First-principles data

Cd₂Zn₂SeTe₃ (space group Cm, #8), at the lattice parameters of Mg₂Zn₂SeTe₃ by r²SCAN (remark: doubtful) => mean electronic relative permittivity 7.492, long-wavelength refractive index (mean over directions) 2.737
Cd₄SnTe₅ (space group R3̄m, #166) by BLYP => density of states within about 0.2 eV of the Fermi level 0.233 states/eV per atom
NaLa2CsTe4 (space group P2/m) by B3LYP => bulk modulus 23 GPa
Sr2CdSb2 (space group Cmc21) by HSE => density 5.176 g/cm³, mean distance to the nearest neighbour 3.068 Å, lattice constant a 4.769 Å, lattice constant b 17.94 Å, lattice constant c 7.967 Å, mean distance from Sr to its 5 nearest neighbours 3.368 Å
Ti₂Ta₅Mo (space group I4/mmm, #139) by HSE => calculated band gap 0.00 eV
palmierite-type Ba3Nb2O8 (space group R-3m), -1% biaxial strain in the (10-10) plane by GGA-PBEsol (remark: without LO-TO splitting) => highest zone-center phonon 855 cm⁻¹
In₂GaAl₂As₅ (space group I4̄m2, #119) by r²SCAN => electron effective mass 0.07 electron masses
Ca₃PBrI₂ (space group Pm, #6), at the lattice parameters of Cd₃PBrI₂ by r²SCAN => mean electronic relative permittivity 3.861, long-wavelength refractive index (mean over directions) 1.965
Ba₂InPO₆ (space group Fm3̄m, #225) by LAK (remark: doubtful) => hole mass (harmonic mean over directions) 1.363 m_e
SrSnSe₂ (space group Cm, #8) by TASK => hole mass (harmonic mean over directions) 0.172 m_e
defect chalcopyrite manganese gallium selenide, -1.2% isotropic strain within the (001) plane by LDA => volume 23.0 Å³ per atom; vs measured: unstrained MnGa2Se4 (I-4): volume = 24.76 Å³/atom (diffraction)
ZrAuCu₄ (space group F4̄3m, #216), (111)-plane biaxial strain: +1.6%, cell clamped out of plane by EAM (force field) (remark: without LO-TO splitting) => highest zone-center phonon 341 cm⁻¹
WRu3 (space group Pmm2) by GGA-PBEsol => bulk modulus 337 GPa
Ca₃Fe₂O₅ (space group Immm, #71) by PET-OMat-S (machine-learned potential) (remark: without LO-TO splitting) => highest zone-center phonon 615 cm⁻¹
Li₄Sr₃SnPbN₆ (space group Cm, #8), at the lattice parameters of Li₄Sr₃SnGeN₆ by r²SCAN => mean distance to the nearest neighbour 2.084 Å, mean distance from the Pb site to its 4 nearest neighbours 2.198 Å
InGaAl₂N₄ (space group I4̄2m, #121), (001)-plane biaxial strain: +2.4%, cell clamped out of plane by PET-OMat-S (machine-learned potential) => lowest optical phonon at the zone centre (negative if imaginary) 164.3 cm⁻¹
VNbP₂ (space group P3̄m1, #164) by GGA-PBEsol => lowest optical phonon at the zone centre (negative if imaginary) 231.2 cm⁻¹, resistivity from phonons at 300 K (in the basal plane) 31.69 μΩ cm, resistivity from phonons at 300 K (along c) 26.83 μΩ cm, electron-phonon coupling constant λ 0.285, electrons' mean free path at 300 K 5.892 nm
Zr₃NbC₂N₂ (space group P6̄m2, #187) by r²SCAN => resistivity from phonons at 300 K (in the basal plane) 55.26 μΩ cm, resistivity from phonons at 300 K (along c) 55.80 μΩ cm, electron-phonon coupling constant λ 0.888, electrons' mean free path at 300 K 3.920 nm
ordered HgS₀.₇₅Se₀.₂₅ (space group I4/mmm, #139) by GGA-PBEsol => calculated band gap 0.00 eV
Ti₂Cr (space group Cmcm, #63), external pressure of 8 GPa by vdW-DF3-opt1 => volume 13.9 Å³ per atom
Sr₂ZnGa₃Al₄ (space group P4̄m2, #115) by GGA-PBEsol (remark: without LO-TO splitting) => highest zone-center phonon 319 cm⁻¹
TaGaF₆ (space group Fm3̄m, #225) by GGA-PBEsol => elastic constant C44 0.68 GPa, Poisson's ratio (Hill average) 0.407
ordered In₀.₅Ga₀.₅P (space group P3m1, #156) by PBEsol on HSE06 bands with spin–orbit coupling => electron mobility at 300 K (mean over directions) 2278 cm²/(V s), electron mobility at 300 K (in the basal plane) 2504 cm²/(V s), electron mobility at 300 K (along c) 1826 cm²/(V s), electron mobility at 300 K (along the stress) 2504 cm²/(V s), electron mobility at 300 K (across the stress, on average) 2165 cm²/(V s), hole mobility at 300 K (mean over directions) 176.0 cm²/(V s); vs measured: In0.5Ga0.5P (alloy, F-43m): electron mobility = 3000 cm²/(V s) (2e+15 carriers per cm³, 300 K, n-type, undoped), hole mobility = 40 cm²/(V s) (1e+18 carriers per cm³, 300 K, p-type, Zn-doped)
Sc₂TiGa (space group P4/mmm, #123) by SevenNet-l3i5 (machine-learned potential) => shear modulus (Hill average) 17.61 GPa, Young's modulus (Hill average) 48.87 GPa, elastic constant C11 105.6 GPa, elastic constant C12 61.37 GPa, elastic constant C13 65.57 GPa, elastic constant C33 72.44 GPa